Computed values

1. LT-GePtTi, uniaxial [110] strain of -0.75%: mBEEF volume 17.2 Å^3/atom
2. rhombohedral Na₃PS₃ in #160: r2SCAN (remark: doubtful) orientationally averaged effective hole mass (harmonic average) 0.867 m_e
3. tetragonal BInN₂ in #115: PBEsol (remark: doubtful) ε_∞ (isotropic average) 8.185, long-wavelength refractive index n_∞ averaged over polarisation directions 2.861
4. orthorhombic CuNb₂Si₂ in #71: r2SCAN heat of formation -0.55 eV/atom
5. rhombohedral Hf₂IrMn₃ in #166: PBEsol (remark: not the ground state) average DOS within approximately ±0.2 eV of the Fermi level 1.200 states/eV per atom, spin polarisation of the electronic states near the Fermi level -1.57 %, largest single-site spin moment (m_max) 0.679 Bohr magnetons
6. orthorhombic MgSnZnZr in #47: r2SCAN+D3(BJ)-ATM heat of formation -0.36 eV/atom
7. tetragonal Al₂CdO₄ in #111: RPA@r2SCAN heat of formation -2.63 eV/atom [experiment: Al2CdO4 (Fd-3m): formation enthalpy -1917 kJ/mol (298 K, Kubaschewski's thermochemical tables)]
8. rhombohedral AlAsSeZn in #160: AFQMC cohesive energy 3.384 eV/atom
9. hexagonal CuLaO₂ in #194, (0001) biaxial strain, ε = +1%: AM05 volume 18.2 Å^3/atom [experiment: unstrained CuLaO2 (R-3m): volume 18.10 Å³/atom (diffraction)]
10. monoclinic MoTa₄Ti in #12, uniaxial [100] strain of +1.5%: r2SCAN longest Mo bond length in the first coordination shell 2.800 Å, average strain perpendicular to the loading direction -0.524 %
11. orthorhombic AgAuSn₈ in #21, (100) biaxial strain, ε = +2%: PET-OMat-S (machine-learned potential) E_strained − E_unstrained 3.500 meV/atom, mean in-plane normal stress in the tension-positive convention 0.928 GPa
12. rhombohedral BiSc₃Te₆ in #160: rVV10 heat of formation -0.91 eV/atom
13. hexagonal GaInP₃Sc in #186: r2SCAN orientationally averaged effective hole mass (harmonic average) 0.377 m_e
14. magnetite (Fe₃O₄) in #227, +3% axial strain along [001] at fixed cross-section: r2SCAN+rVV10 net spin moment 2.00 μ_B/atom [experiment: unstrained Fe3O4 (Fd-3m): saturation moment per atom 0.586 μB (approximate)]
15. rhombohedral IrKSe₂ in #160: r2SCAN conduction-band effective mass 0.36 m_e
16. cubic AgAlHfPd in #216, at 20 gigapascals: PBEsol volume 15.0 Å^3/atom
17. rhombohedral BaLi₂Pd in #166, lattice parameters set to BaPdAg₂ values: r2SCAN (remark: without LO-TO splitting) top zone-centre optical mode 347 cm^-1
18. orthorhombic Au₂GeSe₂Te in #44: r2SCAN volume 27.0 Å^3/atom
19. tetragonal Co₅MnNi₂ in #139: r2SCAN average DOS within approximately ±0.2 eV of the Fermi level 0.561 states/eV per atom, spin polarisation of the electronic states near the Fermi level -51.09 %, largest single-site spin moment (m_max) 3.471 Bohr magnetons
20. trigonal AsGa₆N₅ in #157: PBEsol (remark: without LO-TO splitting) top zone-centre optical mode 641 cm^-1
21. rhombohedral Cd₄MgSe₅ in #160, (0001) biaxial strain, ε = -2.4%: HSE06 volume 27.7 Å^3/atom
22. Ag2GaBSe4 in I-4: PBEsol volume 21.4 Å^3/atom
23. cubic AlLa₇ in #225: r2SCAN average DOS within approximately ±0.2 eV of the Fermi level 1.286 states/eV per atom
24. monoclinic LuN₂O₃Sc₃ in #8: r2SCAN volume 12.8 Å^3/atom
25. monoclinic NbOsRh₂ in #12: PET-OMAD-S (machine-learned potential) volume 14.3 Å^3/atom
26. gamma''-NbNi₃ in #139: MS-PBEl volume 12.0 Å^3/atom [experiment: volume 12.14 Å³/atom (diffraction)]
27. α-TeO2 in P41212: r2SCAN+D3(BJ) static k value 21.6 [experiment: static permittivity 23.4 (single crystal, 298 K)]
28. rhombohedral Ni₂PdPt₃Sb₆ in #148: OFR2 calculated bandgap 0.00 eV
29. trigonal Na₆OSe₂ in #164, lattice parameters set to Na₆OTe₂ values: HSE06 calculated min. direct gap 2.031 eV
30. triclinic Al₃GaO₁₂Y₄ in #2: MACE-MPA-0+D3(BJ) (machine-learned potential) heat of formation -3.42 eV/atom
31. hexagonal CrRh₂ in #194, +2% (11-20) biaxial strain, out-of-plane dimension fixed: SCAN+rVV10 average DOS within approximately ±0.2 eV of the Fermi level 0.746 states/eV per atom, E_strained − E_unstrained 16.99 meV/atom, mean in-plane normal stress in the tension-positive convention 11.10 GPa
32. monoclinic AsSbTe₃ in #8: r2SCAN+D3(BJ) conduction-band effective mass 0.24 m_e